Simulation summary

[PBEsol] Hg₂ZnMg₃O₆ [Pm] (remark: doubtful): effective mass of electrons = 0.35 m0
[vdW-DF3-opt1] VNbO₅ [Pmn2₁], biaxial ε_∥ = +1.6%, (001) plane: calculated smallest direct gap = 1.994 eV
[r2SCAN+rVV10] Cu₄RhNb [F4̄3m], under 6 GPa pressure: DOS within ~0.2 eV of E_F = 0.288 states/eV per atom
[SevenNet-0+D3(BJ) (machine-learned potential)] MoOBr₄ [P1] (remark: doubtful): atomic volume = 24.4 Å³/atom
[PET-MAD-S 1.6 (machine-learned potential)] In₂AgSbS₂ [I4̄m2]: bulk modulus B_0 = 48 GPa
[WC] KRbSeS [P3m1]: formation energy from the elements = -0.92 eV atom⁻¹
[HSE06] Hf₂ZrCaO₇ [C2]: calculated smallest direct gap = 6.264 eV
[PBEsol on HSE06 bands + spin-orbit coupling] InLi₂AsS₄ [I4̄2m]: 300 K hole mobility μ_p, avg. over crystal directions = 11.80 cm²/(V s), hole mobility within the (001) plane at room temperature = 14.45 cm²/(V s), μ_h (∥ c, 300 K) = 6.513 cm²/(V s)
[r2SCAN+rVV10] VSTe [P3m1]: atomic volume = 22.6 Å³/atom
[DD-r2SCANH] Ga₄CdP₄Se [R3m], +0.5% axial strain in the [0001] direction: calculated smallest direct gap = 2.265 eV
[WC] LuKCs₂Cl₆ [Fm3̄m]: calculated band-gap energy = 5.33 eV
[PBEsol] scheelite-type yttrium vanadate, -1% axial strain in the [001] direction (remark: without LO-TO splitting): maximum zone-center phonon frequency (no LO-TO splitting) = 833 cm-1; vs experiment: unstrained YVO4 (I41/a): highest zone-centre phonon 828 cm⁻¹ (Raman scattering)
[GFN1-xTB (tight binding)] Ga₃PAs₂ [I4̄m2], biaxial ε_∥ = -1.2%, (001) plane: strain-induced change in total energy = 1.976 meV per atom, mean in-plane stress (negative in compression) = -1.149 GPa
[r2SCAN+SOC] InZnAs2 [P2/m]: DOS within ~0.2 eV of E_F = 0.376 states/eV per atom, mean Fermi speed = 8.018 10⁵ m/s
[PBEsol] BaAs₃ [C2/m]: lowest Γ-point phonon frequency excluding acoustic modes (imaginary reported as negative) = 42.83 cm-1
[r2SCAN+D3(BJ)] greenockite (cadmium(II) sulfide), +1% axial strain in the [0001] direction: strain-induced change in total energy = 0.473 meV per atom, σ_uniaxial (tensile > 0) = 0.647 GPa
[HSE06] Al₂CdSeTe₃ [P1], lattice parameters set to ZnAl₂SeTe₃ values: calculated smallest direct gap = 2.682 eV
[PBEsol] AlB₃P₂Sb₂ [Cmm2], under 3 GPa pressure: DOS within ~0.2 eV of E_F = 0.061 states/eV per atom
[HSE06+D3(BJ)] ZrSn2S4Se2 [P3m1], +3% uniaxial strain along [11-20]: atomic volume = 22.8 Å³/atom
[SCAN] Al₃Ga₂InAs₆ [Pmm2] (remark: doubtful: it includes the strain energy of another functional's geometry): formation energy from the elements = -0.47 eV atom⁻¹
[PET-OMAD-S (machine-learned potential)] Bi₆Ag₃PtNi₂ [R3̄], biaxial ε_∥ = -0.5%, (0001) plane: strain-induced change in total energy = 0.374 meV per atom, mean in-plane stress (negative in compression) = -0.535 GPa
[optB88-vdW] Al₂S₂Se [I4₁md]: calculated smallest direct gap = 3.072 eV
[r2SCAN] AuCoO2 [R-3m]: atomic volume = 10.9 Å³/atom
[TPSSh] Zn₅MgTe₆ [P3m1], biaxial ε_∥ = +0.8%, (101̄0) plane: calculated band-gap energy = 2.02 eV